Crystal & Space group & System & Functional & Remark & Result & experimental value \\
\hline
wurtzite AlN with Y on 16.7% of the cation sites & - & (0001) film at +3% biaxial strain, one quasi-random Al40Y8N48 cell & LDA & not checked against measurements & lattice constant a 3.302 Å; lattice constant c 4.891 Å & - \\
Zn-Ti co-doped wurtzite AlN with 8.33% Zn and 8.33% Ti on the cation sites & - & (0001) film, -3% epitaxial strain, one Al40Zn4Ti4N48 SQS supercell & PBEsol & not checked against measurements & lattice constant a 3.050 Å; lattice constant c 5.099 Å & - \\
zinc blende AlN doped with 50% Sc on the cation sites & - & stress-free, Al24Sc24N48 SQS supercell, one configuration & r²SCAN & - & lattice constant a 4.621 Å & - \\
Ba-substituted perovskite SrTiO3 (3 Ba on Sr sites per 4 formula units) & - & most stable configuration found, stress-free, Pm symmetry, pseudocubic setting (a ≤ b ≤ c) & LDA & not checked against measurements; a lower form of the perovskite cell exists & lattice constant a 3.918 Å; lattice constant b 3.928 Å; lattice constant c 3.928 Å; volume per formula unit 60.45 Å³; mean bond angle at the anions that join octahedra 174.9 degrees; largest deviation of a cell angle from 90° 0.1 degrees & - \\
rutile TiO2 with 3 Zr for Ti in 8 formula units & - & one quasi-random cell, stress-free, space group Cm, the ideal rutile cell's axes a ≤ b & LDA & not checked against measurements & lattice constant a 4.655 Å; lattice constant b 4.657 Å; lattice constant c 3.036 Å; volume per formula unit 32.91 Å³; largest deviation of a cell angle from 90° 0.2 degrees & - \\
a (100) superlattice of rutile TiO2 and GeO2 & - & 1 and 1 cation planes in turn, stress-free, space group Cmmm, the ideal rutile cell's axes & LDA & not checked against measurements & lattice constant a 4.495 Å; lattice constant b 4.495 Å; lattice constant c 2.871 Å; volume per formula unit 29.00 Å³; largest deviation of a cell angle from 90° 0.2 degrees & - \\
Li/V co-doped rocksalt AlN with 16.7% Li and 16.7% V on the cation sites & - & stress-free, Al32Li8V8N48 SQS supercell, one configuration & PBEsol & not checked against measurements & lattice constant a 4.069 Å & - \\
zinc blende AlN doped with 8.33% B on the cation sites & - & stress-free, Al44B4N48 SQS supercell, one configuration & r2SCAN+rVV10 & not checked against measurements & lattice constant a 4.306 Å & - \\
wurtzite AlN doped with 50% In on the cation sites & - & stress-free, Al24In24N48 SQS supercell, one configuration & PBEsol & not checked against measurements & lattice constant a 3.318 Å; lattice constant c 5.350 Å & - \\
polar orthorhombic (Pca21) HfO2 with Mg on 3.12% of the cation sites and compensating vacancies on 1.56% of the O sites & - & (111) film at +3% biaxial strain, one quasi-random Hf31MgO63 cell & r2SCAN+rVV10 & not checked against measurements & lattice constant a 5.298 Å; lattice constant b 5.082 Å; lattice constant c 5.097 Å & - \\
L12 Ag3In & - & - & PBEsol & - & lattice constant a 4.1392 Å & a = 4.144 Å (diffraction) \\
wurtzite-type ZnO containing Al at 8.33% of cation sites and charge-balancing cation vacancies at 4.17% of cation sites & - & stress-free, Zn42Al4O48 SQS supercell, one configuration & HSE06 & not checked against measurements & lattice constant a 3.239 Å; lattice constant c 5.178 Å & - \\
Zr3Al & Pm-3m & - & r²SCAN & - & lattice constant a 4.3774 Å & a = 4.381 Å (L1_2) \\
wurtzite AlN doped with 8.33% Gd on the cation sites & - & (0001) film, +3% epitaxial strain, one Al44Gd4N48 SQS supercell & PBEsol & not checked against measurements & lattice constant a 3.271 Å; lattice constant c 4.920 Å & - \\
zinc blende GaN with Zr on 12.5% of the cation sites and compensating vacancies on 4.17% of the cation sites & - & stress-free, one quasi-random Ga40Zr6N48 cell & PBEsol & not checked against measurements & lattice constant a 4.542 Å & - \\
polar o-phase of ZrO2 (Pca2_1) with Si substituting 3.12% of the cations and 1.56% of the O sites left vacant without charge compensation & - & stress-free, Zr31SiO63 SQS supercell, one configuration & HSE06 & not checked against measurements & lattice constant a 5.269 Å; lattice constant b 5.042 Å; lattice constant c 5.055 Å & - \\